DFT results

When K4 Nb2 S11 (space group Pca2₁, orthorhombic) is calculated with HSE06+D3, the unit-cell parameter a is 12.911 Å, the cell length b is 7.303 Å and the lattice constant c is 17.576 Å. In experiments on it, a = 13.107, b = 7.471, c = 17.966 Å (293 K, diffraction, on the paper's own axes).

We ran PBEsol on vanadium(III) oxychloride (VOCl) (space group Pmmn, orthorhombic) and found that its unit-cell parameter a is 3.153 Å, its cell length b is 3.839 Å and its lattice constant c is 7.973 Å. When it is measured, a = 3.77, b = 3.297, c = 7.907 Å (orthorhombic Pmmn, paramagnetic, 150 K, neutron powder diffraction, on the paper's own axes).

We ran r2SCAN on graphite (carbon) (space group P6₃/mmc, hexagonal) and found that its unit-cell parameter a is 2.456 Å and its lattice constant c is 7.058 Å. In experiments on it, a = 2.46, c = 6.73 Å (graphite).

We ran HSEsol on vacancy-ordered double perovskite cesium tellurium iodide and found that its unit-cell parameter a is 11.636 Å. As measured, Cs2TeI6 (Fm-3m) has a = 11.7 Å.

We ran PBE0 on filled skutterudite CeFe4P12 (space group Im-3) and found that its unit-cell parameter a is 7.724 Å. As measured, CeFe4P12 (Im-3) has a = 7.792 Å (filled skutterudite, cubic, single crystal, 297 K, X-ray azimuthal scan of 002 reflection).

We ran vdW-DF2 on Ba4 Cl2 Ge3 S9 (space group P6₃, hexagonal) and found that its unit-cell parameter a is 10.147 Å and its lattice constant c is 12.362 Å. Experiment gives it a = 9.82, c = 12.054 Å (hexagonal).

We ran PBE on La2 S5 Zr1 (space group Pnma, orthorhombic) and found that its unit-cell parameter a is 11.581 Å, its cell length b is 8.227 Å and its lattice constant c is 7.441 Å. When it is measured, a = 11.478, b = 8.201, c = 7.38 Å (100 K, diffraction, on the paper's own axes).

We ran AM05 on Eu1 K2 Se5 Si1 (space group P2₁/c, monoclinic) and found that its unit-cell parameter a is 11.660 Å, its cell length b is 9.860 Å, its lattice constant c is 8.825 Å and its crystallographic angle β is 90.31 °.

When Au2 Ge2 La1 (space group I4/mmm, tetragonal) is calculated with optB86b-vdW, the unit-cell parameter a is 4.467 Å and the lattice constant c is 10.467 Å. Experimentally, Au2 Ge2 La1 (I4/mmm) has a = 4.422, c = 10.45 Å (ThCr2Si2-type tetragonal, 300 K, powder XRD).

When Ni1 Si3 Y1 (space group Cmmm, orthorhombic) is calculated with LAK, the unit-cell parameter a is 3.940 Å, the cell length b is 21.064 Å and the lattice constant c is 3.978 Å. As measured, Ni1 Si3 Y1 (Cmmm) has a = 3.93, b = 21.021, c = 3.96 Å (single crystal, single-crystal X-ray diffraction, on the paper's own axes).

We ran rev-vdW-DF2 on Y-124 (Y-124) and found that its unit-cell parameter a is 3.890 Å, its cell length b is 27.043 Å and its lattice constant c is 3.844 Å. Experimentally, it has a = 3.871, b = 27.231, c = 3.84 Å (295 K, diffraction, on the paper's own axes).

We ran PBE on monoclinic gallium(III) oxide and found that its unit-cell parameter a is 12.464 Å, its cell length b is 3.087 Å, its lattice constant c is 5.882 Å and its crystallographic angle β is 103.69 °. As measured, it has a = 4.982, c = 13.433 Å (298 K, on the paper's own axes).

When cubic perovskite thallium manganese chloride (space group Pm3̄m, cubic) is calculated with rev-vdW-DF2, the unit-cell parameter a is 4.970 Å. When it is measured, a = 5.02 Å (G0, cubic perovskite, 330 K).

We ran RPBE on cobalt triantimonide (CoSb₃) (space group Im3̄, cubic) and found that its unit-cell parameter a is 9.187 Å. Experiment gives it a = 9.039 Å (skutterudite, 298 K).

We ran vdW-DF3-opt2 on rock salt europium telluride and found that its unit-cell parameter a is 6.447 Å. As measured, it has a = 6.6 Å (NaCl type, 298 K).

We ran optB86b-vdW on clinopyroxene LiCrGe₂O₆ (space group P2₁/c, monoclinic) and found that its unit-cell parameter a is 9.613 Å, its cell length b is 8.720 Å, its lattice constant c is 5.338 Å and its crystallographic angle β is 103.07 °. Experiment gives LiCrGe2O6 (P21/c) a = 9.792, b = 8.715, c = 5.335 Å (monoclinic pyroxene, low-temperature, 2 K, neutron powder diffraction, on the paper's own axes).